r²SCAN gives CeO₈PbV₂ in I4̄m2, no. 119 (remark: without LO-TO splitting) a highest phonon wavenumber at q = 0 (without LO–TO splitting) of 868 cm⁻¹.
HSE06 predicts that AgBa₂Sb in Fm3̄m, no. 225 (remark: without LO-TO splitting) has a highest phonon wavenumber at q = 0 (without LO–TO splitting) of 89 cm⁻¹.
r²SCAN gives lithium metaplumbate (Li₂PbO₃) in C2/m, no. 12 (remark: without LO-TO splitting) a highest phonon wavenumber at q = 0 (without LO–TO splitting) of 518 cm⁻¹.
r²SCAN gives B₁₆Ba₇O₃₁ in C2, no. 5 (remark: without LO-TO splitting) a highest phonon wavenumber at q = 0 (without LO–TO splitting) of 1554 cm⁻¹.
r2SCAN+rVV10 predicts that Cs₂HfP₂ in Ibam, no. 72 (remark: without LO-TO splitting) has a highest phonon wavenumber at q = 0 (without LO–TO splitting) of 350 cm⁻¹.
r²SCAN gives Sn3SeS2 in Pnma (remark: without LO-TO splitting) a highest phonon wavenumber at q = 0 (without LO–TO splitting) of 279 cm⁻¹.
r²SCAN gives CsF₆InZn in Imma, no. 74 (remark: without LO-TO splitting) a highest phonon wavenumber at q = 0 (without LO–TO splitting) of 539 cm⁻¹.
r²SCAN gives BaBeF₅Rb in P3m1, no. 156 (remark: without LO-TO splitting) a highest phonon wavenumber at q = 0 (without LO–TO splitting) of 897 cm⁻¹.
r²SCAN predicts that B₂BeCaO₅ in I4̄, no. 82 (remark: without LO-TO splitting) has a highest phonon wavenumber at q = 0 (without LO–TO splitting) of 1429 cm⁻¹.
r2SCAN+rVV10 predicts that Au₃NbSe₄ in P4̄3m, no. 215 (remark: without LO-TO splitting) has a highest phonon wavenumber at q = 0 (without LO–TO splitting) of 264 cm⁻¹.
r²SCAN gives Be₂F₆Mg in C2, no. 5 (remark: without LO-TO splitting) a highest phonon wavenumber at q = 0 (without LO–TO splitting) of 868 cm⁻¹.
r2SCAN+rVV10 gives BiIPo in P3m1, no. 156 (remark: without LO-TO splitting) a highest phonon wavenumber at q = 0 (without LO–TO splitting) of 136 cm⁻¹.
r²SCAN predicts that NaTaS2 in P63/mmc (remark: without LO-TO splitting) has a highest phonon wavenumber at q = 0 (without LO–TO splitting) of 395 cm⁻¹.
r2SCAN+rVV10 predicts that CsGaTe₂ in C2/c, no. 15 (remark: without LO-TO splitting) has a highest phonon wavenumber at q = 0 (without LO–TO splitting) of 234 cm⁻¹.
r²SCAN gives Cs₃F₇Pb₂ in C2/c, no. 15 (remark: without LO-TO splitting) a highest phonon wavenumber at q = 0 (without LO–TO splitting) of 408 cm⁻¹.
r2SCAN+rVV10 gives Pb2MoO5 in C2/m (remark: without LO-TO splitting) a highest phonon wavenumber at q = 0 (without LO–TO splitting) of 912 cm⁻¹.
r²SCAN gives Ag3AsBr6 in R-3 (remark: without LO-TO splitting) a highest phonon wavenumber at q = 0 (without LO–TO splitting) of 160 cm⁻¹.
r²SCAN predicts that ilmenite-type LN in R3̄, no. 148 (remark: without LO-TO splitting) has a highest phonon wavenumber at q = 0 (without LO–TO splitting) of 789 cm⁻¹. As measured, LiNbO3 (R-3) has a highest zone-centre phonon of 738 cm⁻¹ (powder, Raman scattering).
r²SCAN predicts that CsGe₃NbO₉ in R32, no. 155 (remark: without LO-TO splitting) has a highest phonon wavenumber at q = 0 (without LO–TO splitting) of 958 cm⁻¹.
r2SCAN+D4 gives Cl₂O₃Sb₂Zn in R32, no. 155 (remark: without LO-TO splitting) a highest phonon wavenumber at q = 0 (without LO–TO splitting) of 710 cm⁻¹.
r2SCAN+rVV10 predicts that AlHgS₂ in P1̄, no. 2 (remark: without LO-TO splitting) has a highest phonon wavenumber at q = 0 (without LO–TO splitting) of 510 cm⁻¹.
r2SCAN+rVV10 predicts that Na₂Sb₂Th in P3̄m1, no. 164 (remark: without LO-TO splitting) has a highest phonon wavenumber at q = 0 (without LO–TO splitting) of 181 cm⁻¹.
r²SCAN predicts that N₃NaZr₂ in P3̄m1, no. 164 (remark: without LO-TO splitting) has a highest phonon wavenumber at q = 0 (without LO–TO splitting) of 629 cm⁻¹.
r2SCAN+rVV10 predicts that K₂O₇Si₂Sn in R3̄, no. 148 (remark: without LO-TO splitting) has a highest phonon wavenumber at q = 0 (without LO–TO splitting) of 1067 cm⁻¹.
r2SCAN+rVV10 gives As₄Ba₃S₁₅Sn₆ in R3m, no. 160 (remark: without LO-TO splitting) a highest phonon wavenumber at q = 0 (without LO–TO splitting) of 365 cm⁻¹.
HSE06 predicts that ClCsF₄ in Cmmm, no. 65 (remark: without LO-TO splitting) has a highest phonon wavenumber at q = 0 (without LO–TO splitting) of 546 cm⁻¹.
r2SCAN+rVV10 predicts that chalcopyrite InGaP2 in I-42d (remark: without LO-TO splitting) has a highest phonon wavenumber at q = 0 (without LO–TO splitting) of 377 cm⁻¹. Experiment gives InGaP2 (alloy, F-43m) a highest zone-centre phonon of 372 cm⁻¹ (infrared transmission).
r²SCAN gives KNaAg2Cl4 in P4/mmm (remark: without LO-TO splitting) a highest phonon wavenumber at q = 0 (without LO–TO splitting) of 276 cm⁻¹.
r²SCAN gives Cs2ZrCl6 in Fm-3m (remark: without LO-TO splitting) a highest phonon wavenumber at q = 0 (without LO–TO splitting) of 319 cm⁻¹.
r²SCAN predicts that O₆RbTe₂Y in Pnma, no. 62 (remark: without LO-TO splitting) has a highest phonon wavenumber at q = 0 (without LO–TO splitting) of 810 cm⁻¹.
r²SCAN gives Ca₂O₄Ti in Pbca, no. 61 (remark: without LO-TO splitting) a highest phonon wavenumber at q = 0 (without LO–TO splitting) of 814 cm⁻¹.
r²SCAN gives BaCu₂GeS₄ in I4̄2m, no. 121 (remark: without LO-TO splitting) a highest phonon wavenumber at q = 0 (without LO–TO splitting) of 396 cm⁻¹.